Calculated properties

r²SCAN gives Fe3Li3Te2O12 [#1] a net magnetization of 0.25 μB per atom.

r2SCAN+U gives Fe2Bi2Sr3O9 [#139] a maximum on-site magnetic moment of 3.71 μB, a Js of 0.00 T, an absolute spin polarisation at the Fermi level of 0.0 % and a FM stabilisation energy against the most favourable competing order of -177 meV per magnetic atom.

r2SCAN+rVV10 gives TlNaSe3 [#36] a volumetric mass density of 5.81 g cm⁻³, an energy relative to the most stable decomposition products of 23 meV/atom and a crystal binding energy relative to isolated atoms of 2.85 eV per atom.

r²SCAN gives BaCs2XeO6 [#225] a bulk modulus of 67 GPa.

In experiments on KFeO2 (Pbca), the formation enthalpy is -691 kJ/mol (298 K, thermochemical tables). r2SCAN+U gives KFeO2 (potassium ferrite) [#19] an E_f of -1.80 eV per atom.

r²SCAN predicts that K3Fe2F7 [I4/mmm] has a net magnetization of 0.00 μB per atom.

HSE gives LuNaO2 [#123] a calculated smallest valence-to-conduction band separation at the same k-point of 2.91 eV.

In the lab, V3B4 (Immm) shows a volume of 8.52 Å³/atom (diffraction). GGA-PBE gives V3B4 [#71] a V/N of 8.5 Å3/atom.

r²SCAN predicts that CsRbPa2Se6 [P21/m] has a V/N of 34.5 Å3/atom.

r²SCAN predicts that GdAgCs2Cl6 [#225] has a net magnetization of 0.70 μB per atom.

r²SCAN predicts that SrN (strontium mononitride) [#189] has a net magnetization of 0.00 μB per atom.

r2SCAN+U predicts that maricite-type VMnAgO4 has a maximum on-site magnetic moment of 4.15 μB, a Js of 0.00 T and a FM stabilisation energy against the most favourable competing order of -5 meV per magnetic atom.

r²SCAN predicts that Li3BS3 (lithium orthothioborate) [#160] has a volumetric mass density of 1.70 g cm⁻³.

GGA-PBE predicts that AuLaTe [#189] has a V/N of 29.3 Å3/atom.

PET-MAD, harmonic, on a structure that the potential relaxed and DFT didn't gives LuRbO2 [#166] (element: Lu) a MLIP-predicted per-axis RMS thermal displacement of Lu atoms at 298 K of 0.066 Å.

HSE predicts that InHgCsF6 [#47] has a calculated smallest valence-to-conduction band separation at the same k-point of 5.04 eV.

r2SCAN+rVV10 gives Ba3AsI3 [#221] an E_f of -1.83 eV per atom.

r²SCAN predicts that Fe6Na5Ge2As4 [#35] has a V/N of 19.8 Å3/atom.

GGA-PBE predicts that Ru4MnSi3 [#229] has an E_f of -0.55 eV per atom.

r²SCAN gives Al3B2O6F3 [#155] a volumetric mass density of 3.55 g cm⁻³, an energy relative to the most stable decomposition products of 120 meV/atom and a crystal binding energy relative to isolated atoms of 6.19 eV per atom.

HSEsol gives AgYSe2 [#109] an E_f of -1.40 eV per atom.

r2SCAN+rVV10 predicts that Mn2RhPd [I4/mmm] has a maximum on-site magnetic moment of 4.00 μB, a Js of 0.00 T, an absolute spin polarisation at the Fermi level of 0.0 % and a FM stabilisation energy against the most favourable competing order of -5.2 meV per magnetic atom.

GGA-PBE predicts that spinel MgTm2S4 has a V/N of 24.1 Å3/atom.

r2SCAN+U predicts that TiKF3 [#12] has a maximum on-site magnetic moment of 1.40 μB, a Js of 0.00 T and a FM stabilisation energy against the most favourable competing order of -6 meV per magnetic atom.

r2SCAN+U+rVV10 predicts that MnSeO4·H2O [#15] has a maximum on-site magnetic moment of 4.22 μB, a Js of 0.00 T and a FM stabilisation energy against the most favourable competing order of -8 meV per magnetic atom.

r2SCAN+U fit to orders, mean field gives perovskite TiYO3 (transition: Curie) a MFA Curie temperature from a fit to different magnetic orderings of 76 K.

HSE06 with spin-orbit coupling predicts that KSbTe2 [#166] has a calculated Eg of 1.00 eV.

Experiment gives TiRbCl3 (phase not stated) a formation enthalpy of -246.6 kcal/mol. r2SCAN+rVV10 predicts that TiRbCl3 [#194] has an E_f of -2.09 eV per atom.

G0W0 from HSE06 gives hexagonal cadmium hydroxide (start: HSE06) a minimum direct G0W0 band gap (HSE06 starting point) of 5.16 eV and a smallest vertical gap relative to the band gap Eg, both from HSE06-based G₀W₀ of 0.44 eV.

r2SCAN+U gives SrNiO3 (strontium nickelate) [#62] a net magnetization of 0.00 μB per atom.

HSE predicts that ZrBrCl [C2/m] has a calculated Eg of 1.10 eV.

r2SCAN+rVV10 predicts that Mn2RhCl6 [Pnnm] has a volumetric mass density of 3.68 g cm⁻³, an energy relative to the most stable decomposition products of 82 meV/atom and a crystal binding energy relative to isolated atoms of 3.60 eV per atom.